Simulation summary

| Formula | Space group | System | Method | Remark | Result | measured |
|---|---|---|---|---|---|---|
| cubic PbHfO3 | Pm-3m | started as Pm-3m | DFT (r2SCAN) | - | enthalpy of formation -2.85 eV atom⁻¹ | - |
| CIn₂S | P3m1, No. 156 | biaxially strained by +2% in the (0001) plane, cell otherwise fixed | DFT-PBEsol | - | mean NN distance 2.292 Å; minimum first-shell distance around S 2.571 Å; maximum first-shell bond length around sulfur 2.779 Å | - |
| B5NP4 | Cm | - | DFT-PBEsol | - | cell volume per atom 10.3 A^3/atom | - |
| Cs2FeGaS4 | C2 | +3% biaxial strain in the (001) plane, other dimensions held | SevenNet-l3i5 (machine-learned potential) | - | energy relative to the unstrained structure 4.574 meV/atom; direction-averaged in-plane stress σ_ip (positive for tension) 0.695 GPa | - |
| Fe₅NiO₈ | R-3m, No. 166 | biaxial ε_∥ = -0.75%, (10-10) plane | DFT-PBE | not the ground state; doubtful | total magnetic moment per atom 0.71 μ_B/atom | - |
| lanthanum aluminium oxide | Imma, No. 74 | shear strain of +1.12% between the [100] and [010] directions | AM05 | - | energy relative to the unstrained structure 0.421 meV/atom; shearing stress (τ) 1.284 GPa | - |
| Al₂TaTi | Amm2, No. 38 | - | DFT-PBEsol | - | cell volume per atom 16.0 A^3/atom | - |
| F₆KNaV | F-43m, No. 216 | - | MACE-MPA-0 (machine-learned potential) | without LO-TO splitting | highest optical phonon frequency at Γ 603 1/cm | - |
| YFe3 | R-3m | -1% biaxial strain in the (0001) plane | DFT-PBEsol | - | lattice parameter a 4.932 Å; lattice constant c 23.99 Å; density ρ 7.585 g/cc; mean NN distance 2.519 Å; minimum first-shell distance around Y 2.847 Å; maximum first-shell bond length around yttrium 3.404 Å | unstrained YFe3 (PuNi3 type, R-3m): a = 5.133, c = 24.6 Å |
| Al₅Ti₂W | Pmm2, No. 25 | - | PET-OMAD-S (machine-learned potential) | without LO-TO splitting | highest optical phonon frequency at Γ 369 1/cm | - |
| MoO₉Re₂ | P4/mmm, No. 123 | biaxial ε_∥ = +3%, (110) plane | PET-OMat-S (machine-learned potential) | - | energy relative to the unstrained structure 29.45 meV/atom; direction-averaged in-plane stress σ_ip (positive for tension) 10.91 GPa | - |
| gallium monosulfide | R3m, No. 160 | - | PBE+D3(BJ) | - | cell volume per atom 21.7 A^3/atom | GaS (P63/mmc): volume = 21.57 Å³/atom (diffraction) |
| Ba₃O₉Ti₂Zr | P4/mmm, No. 123 | shear strain of +1.5% between the [100] and [001] directions | DFT (r2SCAN) | - | energy relative to the unstrained structure 1.072 meV/atom; shearing stress (τ) 1.700 GPa | - |
| ordered Ta₁.₅Nb₁.₅Pb | R32, No. 155 | - | DFT-PBE | - | cell volume per atom 19.4 A^3/atom | - |
| ordered Mg₀.₅Zn₀.₅O | R3m, No. 160 | biaxial ε_∥ = +3%, (0001) plane | DFT-PBE | - | (0001) out-of-plane strain -1.993 % | - |
| ordered PbZr₀.₅Ti₀.₅O₃ | Amm2, No. 38 | biaxial ε_∥ = +0.75%, (001) plane | DFT-PBEsol | - | lattice parameter a 4.051 Å; b-axis lattice constant 8.068 Å; lattice constant c 8.281 Å; density ρ 7.970 g/cc; mean NN distance 2.044 Å; minimum first-shell distance around Pb 2.442 Å | - |
| Bi₂GeS₂Te₂ | R-3m, No. 166 | - | vdW-DF2 | - | cell volume per atom 31.7 A^3/atom | - |
| Cd₄Sc | I4/m, No. 87 | under uniaxial strain of -3% in the [001] direction, other dimensions fixed | AM05 | - | Fermi-level density of states 0.539 states/eV per atom | - |
| TaGa3 | I4/mmm | - | DFT-PBE | - | DOS near E_F (about ±0.2 eV) 0.210 states/eV per atom; ω_p ∥ c 2.685 eV; product of resistivity and electron mean free path, averaged over directions 35.08 10⁻¹⁶ Ω m²; ab-plane ρ × λ 37.43 10⁻¹⁶ Ω m²; out-of-plane (c-axis) ρλ product 31.17 10⁻¹⁶ Ω m² | - |
| elpasolite Cs2NaBiF6 | Fm-3m | - | PET-OMat-S (machine-learned potential) | - | longitudinal sound speed in the polycrystalline material 3.199 km/s; polycrystalline shear wave velocity 1.767 km/s; Debye characteristic temperature from elastic data 214.8 K | - |
| AgCuIn | Imma, No. 74 | - | DFT-PBEsol | - | DOS near E_F (about ±0.2 eV) 0.288 states/eV per atom | - |
| ordered Si₁.₅Sn₀.₅C | P321, No. 150 | - | DFT (r2SCAN) | - | calculated smallest valence-to-conduction band gap at the same k-point 1.595 eV | - |
| CoNi3Si2 | Pmc21 | - | SevenNet-0 (machine-learned potential) | - | arithmetic mean of the Voigt and Reuss shear moduli 50.23 GPa; VRH Young's modulus 137.8 GPa; Poisson's ratio (Hill) 0.372; longitudinal sound speed in the polycrystalline material 5.766 km/s; polycrystalline shear wave velocity 2.606 km/s; Debye characteristic temperature from elastic data 394.7 K | - |
| Fe2CoPd | Cmcm | - | PET-OMat-S (machine-learned potential) | - | cell volume per atom 12.8 A^3/atom | - |